r2SCAN gives Han purple (space group Cmcm, No. 63) a mean atomic volume of 14.9 A^3/atom. In the lab, BaCuSi2O6 (I41/acd) shows a volume of 14.07 Å³/atom (293 K, diffraction).
r2SCAN+U gives WCo2Cl7 (space group Pm, No. 6) (remark: the magnetic order is undecided) a largest atom-resolved magnetic moment of 2.68 μB, a saturation magnetisation μ_0M_s of 0.25 T and an energy advantage of parallel spin alignment over the best alternative arrangement of -84 meV per magnetic atom.
r2SCAN gives Ir2NiTa (space group Cmcm, No. 63) a net magnetization of 0.16 μ_B/atom.
r2SCAN gives CeLuNp2O6 (space group R3) a formation energy of -3.51 eV/atom.
r2SCAN predicts that SnPbSe2 (space group R-3m, No. 166) has a bulk modulus of 52 GPa.
PBE predicts that MnTa (space group Pm-3m, No. 221) has a formation energy of -0.24 eV/atom.
r2SCAN+rVV10 predicts that sodium iodate (space group R3m, No. 160) has a mass per unit volume of 3.82 g/cc, an energy relative to competing phases of 113 meV/atom and a cohesive energy per atom of 3.12 eV/atom. Measurements on NaIO3 (orthorhombic, Pnma) find a density of 4.277 g/cm³.
r2SCAN gives ThCoN (space group P4/nmm, No. 129) a mean atomic volume of 16.0 A^3/atom.
PBE gives Fe2NiGa (space group P42/mmc) a formation energy of -0.14 eV/atom.
r2SCAN gives MnMgSe2 (space group P-4m2, No. 115) a net magnetization of 0.00 μ_B/atom.
PBE predicts that copper(II) tantalate (space group Immm, No. 71) has a mass per unit volume of 7.92 g/cc, an energy relative to competing phases of 41 meV/atom and a cohesive energy per atom of 6.57 eV/atom.
r2SCAN predicts that potassium tetraperoxovanadate (space group I-42m, No. 121) has a mass per unit volume of 2.88 g/cc and a cohesive energy per atom of 3.93 eV/atom.
PBEsol+DMFT at 600 K with a fixed double counting predicts that FeNiPt2 (space group P4/mmm) (double counting: fixed, kelvin: 600) has a magnetic-ion contribution to the states at the poorer edge of the DMFT gap (0 if there is no gap or a wide band sets it) of 0.0 %.
r2SCAN+U gives Al5Ni8Li5O18 (space group C2/m, No. 12) a formation energy of -2.23 eV/atom.
r2SCAN gives AuCu3Ho2Si4 (space group P-4m2, No. 115) a mass per unit volume of 8.58 g/cc and a DOS(EF) of 0.19 per eV per atom.
HSE06 predicts that Cu3TlSe2 (space group C2/m, No. 12) has a calculated bandgap of 0.76 eV.